LDA predicts that orthorhombic Al1 Ta4 in Fmmm has a DOS within ~0.2 eV of E_F of 1.120 states/eV per atom.
HSE06 gives cubic O7 Ru2 Y2 in Fd-3m (under biaxial strain of -3% in the (001) plane, other dimensions fixed) (remark: doubtful: the run may have ended in a false, metastable or unconverged electronic or spin state) a magnetization M of 0.00 μB/atom.
GLLB-SC gives tetragonal As2 Cd1 in I4122 (under biaxial strain of +0.8% in the (100) plane) a m_e* of 0.21 m₀. Experiment gives unstrained As2 Cd1 (I4122) an electron mass of 0.2 m_e.
r2SCAN gives orthorhombic Ni1 Si1 in Pmmn (+2.25% shear, axes [001] and [010]) an average distance from each atom to its closest neighbor of 2.333 angstrom, a d_min(Si–first shell) of 2.333 angstrom and a longest Si–neighbour distance in the first coordination sphere of 2.385 angstrom.
HSE06+D3 gives tetragonal C1 Cl1 N1 in I4mm an average volume per atom of 24.7 A^3/atom. In the lab, C1 Cl1 N1 (Pmmn) shows a volume of 21.63 Å³/atom (diffraction).
TM gives cubic In2 O1 Sr6 in Fm-3m an E_f of -0.80 eV per atom.
LDA predicts that monoclinic Ga1 Nb1 O4 in C2/m has a calculated minimum direct energy gap of 3.904 eV.
r2SCAN gives trigonal Al3 Ga1 N2 P2 in P3m1 (under biaxial strain of +1.5% in the (11-20) plane) a strain energy per atom of 5.176 meV/atom and an average of the two in-plane principal stresses (tension taken as positive) of 3.690 GPa.
r2SCAN predicts that hexagonal Co1 Mg2 Sn1 in P63/mmc (under biaxial strain of +1% in the (0001) plane) has an average volume per atom of 18.3 A^3/atom.
SCAN gives tetragonal Cr2 N1 Pt1 W1 in P4/mmm a DOS within ~0.4 eV of E_F of 0.620 states/eV per atom and a highest spin moment of any atom of 2.337 μ_B.
PBEsol predicts that monoclinic Ru2 Y3 Zn4 in C2/m has a DOS within ~0.2 eV of E_F of 0.542 states/eV per atom.
PET-OMat-S (machine-learned potential) gives tetragonal Be1 Mg1 P4 Pb2 in I-4 a wavenumber of the lowest-lying optical phonon at the Brillouin zone centre (negative if imaginary) of 63.32 cm⁻¹.